Computed values

ordered Ga0.5Al0.5P in R3m, #160 by GGA-PBE → volume 21 Å³/atom
ordered GaP0.8Sb0.1As0.1 in Pm, #6 by GGA-PBE → volume 22 Å³/atom
Cu2Ag5In3 in Pm, #6 by PET-MAD-S 1.6 (machine-learned potential) → volume 18 Å³/atom
Ga2AlAs3 in Imm2, #44, biaxially strained by +1% in the (001) plane by PBEsol+D3(BJ) → volume 23 Å³/atom
Pt2PdNiGe4 in Pm, #6 by GGA-PBEsol → volume 15 Å³/atom
orthorhombic BaI2, +0.75% uniaxial deformation along [100] by PET-OMat-S (machine-learned potential) → volume 44 Å³/atom; vs experiment: unstrained BaI2 (Pnma): volume = 42.18 Å³/atom (diffraction)
CoNiSnS4 in Cm by GGA-PBEsol → volume 18 Å³/atom
ordered Sc0.6Al0.4N in C2/m, #12, -0.75% uniaxial deformation along [100] by GGA-PBEsol → volume 10 Å³/atom